Calculated properties

| Formula | Symmetry | Case | Method | Remark | Result | measured |
|---|---|---|---|---|---|---|
| Ga₂Te₂S₃ | #12 | - | r2SCAN+rVV10 | doubtful: the cell and its end members may not have kept one structure | energy relative to the composition-weighted average of Ga₂Te₅ and Ga₂S₅ in their C2/m forms -2.869 meV per atom | - |
| NiCu7 | Fm-3m | - | r2SCAN+rVV10 | - | near-Fermi-level density of states (DOS, window half-width ≈ 0.2 eV) 0.317 states/eV per atom | - |
| Mg₄CuGa | #97 | - | r²SCAN | - | near-Fermi-level density of states (DOS, window half-width ≈ 0.2 eV) 0.351 states/eV per atom | - |
| Co₅Al₄Si | #123 | - | GGA-PBEsol | without LO-TO splitting | ω_max(Γ) 413 cm-1 | - |
| Sc₃VO₄Br₄ | #42 | at 1.5 gigapascals | HSE06+D3(BJ) | without LO-TO splitting | ω_max(Γ) 692 cm-1 | - |
| InGa3As4 | Pmm2 | - | r²SCAN | - | lattice constant a 4.077 angstrom; lattice constant b 8.174 angstrom; length of lattice vector c 5.785 angstrom; density ρ 5.372 g/cm3; avg. NN distance r_NN 2.476 angstrom; average bond length from As to its 4 closest atoms 2.503 angstrom | - |
| Ti₂WAl₃ | #10 | - | r²SCAN | - | lattice constant a 4.054 angstrom; lattice constant b 4.191 angstrom; length of lattice vector c 5.873 angstrom; density ρ 6.392 g/cm3; avg. NN distance r_NN 2.706 angstrom; average bond length from W to its 12 closest atoms 2.793 angstrom | - |
| Li₄CdN₂ | #166 | - | DFT-LDA | - | hole effective mass (harmonic mean over directions) 1.144 mₑ | - |
| Ta₃W₂V | #123 | - | DFT-LDA | - | calculated E_g 0.00 eV | - |
| ScPtRhIn | F-43m | - | HSE12 | - | calculated E_g 0.00 eV | - |
| V₃Se₂ | #139 | - | rVV10 | without LO-TO splitting | ω_max(Γ) 348 cm-1 | - |
| In₄AlSb₃As₂ | #44 | at the lattice parameters of Ga₄AlSb₃As₂ | GGA-PBEsol | without LO-TO splitting | ω_max(Γ) 384 cm-1 | - |
| ZrSnPt₃Se₁₀ | #156 | - | DFT-LDA | - | heat of formation -0.59 eV atom⁻¹ | - |
| ZnS | P3m1 | -1.5% biaxial strain in the (10-10) plane | HSE | without LO-TO splitting | ω_max(Γ) 351 cm-1 | unstrained ZnS (F-43m): highest zone-centre phonon 276.9 cm⁻¹ (inelastic neutron scattering at room temperature) |
| Hf₂Si (dihafnium silicide) | #140 | +2% axial strain in the [110] direction | r2SCAN+SOC | - | near-Fermi-level density of states (DOS, window half-width ≈ 0.2 eV) 0.332 states/eV per atom; ΔE vs. the undeformed cell 5.426 meV per atom; stress along the uniaxial loading direction (positive for tension) 4.657 GPa | - |
| HfZrO4 | I-4m2 | - | DFT-LDA | - | calculated E_g 3.94 eV | - |
| IrCo₂AlGa₂ | #107 | - | HSE03 | - | total magnetic moment per atom 0.35 μB per atom | - |
| Sr₂CoAuO | #123 | - | GGA-PBEsol | - | atomic volume 19.8 Å³ per atom | - |
| In3Al3NP5 | P3m1 | +1% uniaxial strain along [1-100] | HSE | - | calculated smallest direct gap 0.280 eV; ΔE vs. the undeformed cell 0.855 meV per atom; stress along the uniaxial loading direction (positive for tension) 1.243 GPa | - |
| AlB2-type TiB2 | P6/mmm | +1.2% biaxial strain in the (10-10) plane | HSE | - | atomic volume 8.6 Å³ per atom | unstrained TiB2 (P6/mmm): volume 8.59 Å³/atom (diffraction) |
| HfGe | #63 | - | WC | - | near-Fermi-level density of states (DOS, window half-width ≈ 0.2 eV) 0.341 states/eV per atom | - |
| Nb₂CN | #44 | - | MACE-MPA-0 (machine-learned potential) | - | atomic volume 11.3 Å³ per atom | - |
| Y₂Ru₂Zn | #71 | - | DFT-LDA | - | near-Fermi-level density of states (DOS, window half-width ≈ 0.2 eV) 0.816 states/eV per atom | - |
| Sc₆CuAuIn₄ | #139 | - | r²SCAN | - | lattice constant a 4.717 angstrom; length of lattice vector c 22.67 angstrom; density ρ 6.515 g/cm3; avg. NN distance r_NN 2.982 angstrom | - |